DFT results

GGA-PBEsol run on Li₃Ti₂O₅ (C2/m) finished: net magnetic moment = 0.00 μB/atom
DD-r2SCANH with spin-orbit coupling run on KCu3S2 (P-3m1) finished: computed band gap = 2.54 eV; vs expt.: KCu3S2 (C2/m): band gap = 1.46 eV (powder, UV-vis absorption)
GGA-PBE run on NiTa2S5 (Cmcm) finished: formation energy = -0.95 eV/atom
DD-r2SCANH with spin-orbit coupling run on Ba₂TiSnO₆ (Fm3̄m) finished: excess of the least direct gap over the band gap by DD-r2SCANH = 0.06 eV
crystal optics for second-harmonic generation (r2SCAN's bands, shifted to HSE06's gap) run on calcium aluminum silicon nitride (Cm), wavelength: 1064 finished: birefringence at 1064 nm = 0.036, shortest phase-matched harmonic = 575 nm
PBEsol, harmonic run on β-lithium metatitanate finished: lowest optical phonon at Γ (negative if imaginary) by PBEsol = 71 cm⁻¹, highest phonon at Γ without the LO shift by PBEsol = 714 cm⁻¹, lowest phonon among the waves that double the cell (negative if imaginary) by PBEsol = 63 cm⁻¹, most imaginary phonon (negative, or 0 if there is none) by PBEsol = 0 cm⁻¹, top of the phonon spectrum by PBEsol = 751 cm⁻¹, mean phonon frequency by PBEsol = 380 cm⁻¹
HSE run on Si₂H(OH) (Cm) finished: computed least direct gap = 2.01 eV
a calculation of effective masses (r2SCAN on HSE06's structure, without spin-orbit coupling) run on Zn4TeO7 (F-43m) finished: hole mass in the lightest direction = 3.88 mₑ, hole mass in the heaviest direction = 3.88 mₑ, holes' distance to the next band at their edge = 0.09 eV, electrons' least distance to the next band, among the states near their edge = 4.94 eV, holes' least distance to the next band, among the states near their edge = 0.00 eV
r2SCAN+U run on rutile nickelous fluoride (P4₂/mnm) finished: mean linear thermal expansion at 300 K in the full quasi-harmonic approximation by r2SCAN+U = 7.9 10⁻⁶/K, share of the positive part of the expansion at 300 K that modes with a negative Grüneisen parameter cancel, by r2SCAN+U = 12 %; vs expt.: linear thermal expansion coefficient = 7.2 10⁻⁶/K (rutile, in the basal plane, 298 K)
r2SCAN+rVV10 run on CaPtN (Pmmm) finished: lowest optical vibration at Γ = 42 cm⁻¹, highest vibration at Γ, without the longitudinal shift = 956 cm⁻¹
HSE run on chalcopyrite cadmium germanium diphosphide (I4̄2d) finished: computed band gap = 1.67 eV; vs expt.: band gap = 1.72 eV (chalcopyrite)
r2SCAN, for the best-conducting or the mean polarisation run on PrPdSi3 (I4mm) finished: energy of the lowest plasmon for the best-conducting or the mean polarisation = 16.16 eV
phonons alone in PBEsol, at 300 K run on YPt₂Be₂C (I4/mmm) finished: mean free path of electrons at 300 K = 16.4 nm
r2SCAN, for the best-conducting or the mean polarisation run on CsTaNbTe4 (Pmm2) finished: energy of the lowest plasmon for the best-conducting or the mean polarisation = 12.50 eV
r²SCAN run on Nb₃Sb (Pm3̄n) finished: volume = 18.4 Å³/atom; vs expt.: volume = 18.19 Å³/atom (diffraction)
GGA-PBEsol run on Y₂PtAg (Fm3̄m), wavelength: 633, thickness: 10 finished: chroma C* = 10, share of sunlight that a flat surface absorbs = 40 %, share of daylight that a film 10 nm thick passes = 55 %, width of the hyperbolic range of photon energy = 0.00 eV
r2SCAN+rVV10 run on CsSnSb (Pnma) finished: net magnetic moment = 0.00 μB/atom
r²SCAN run on Li2ZrTeO6 (R3) finished: formation energy = -2.30 eV/atom
r2SCAN, of the electrons alone, at long wavelengths run on KNa₂Ag₃P₂ (R3̄m) finished: refractive index = 3.015, birefringence = 0.726
PBEsol with the coupling to phonons run on Hf₂TlC MAX phase finished: Sommerfeld coefficient γ = 2.55 mJ/(mol K²)
r2SCAN+rVV10 run on beta-indium monochloride (Cmcm) finished: density = 3.92 g/cm³, energy above competing phases = 69 meV/atom, cohesive energy = 2.92 eV/atom; vs expt.: density = 4.18 g/cm³ (red, 298 K); InCl (P213): cohesive energy = 2.95 eV per atom
r²SCAN run on Os₂Pt (P3̄m1) finished: density = 22.07 g/cm³, energy above competing phases = 9 meV/atom, cohesive energy = 7.30 eV/atom, states at Fermi level = 0.80 per eV per atom
r²SCAN run on Zr₄RhCu (I422) finished: net magnetic moment = 0.00 μB/atom
PBEsol, Reuss's bound at 300 K run on DyScCuAg₃ (P4mm) finished: Reuss bulk modulus at 300 K by PBEsol = 92.2 GPa